compound & symmetry & functional & net magnetic moment [μB per atom] & lab value \\
\hline
InBa2AgO4 & P4/mmm & r2SCAN & 0.0 & - \\
ZnCoH3 & Pm-3m & r2SCAN & 0.0 & - \\
EuCuBi & P63/mmc & r2SCAN & 2.3 & saturation moment per atom 2.383 μB (hexagonal ZrBeSi-type, single crystal, in a saturating field, in the basal plane, 2 K, isothermal magnetisation up to 16 T) \\
KLiCrO4 & P63 & PBE & 0.0 & - \\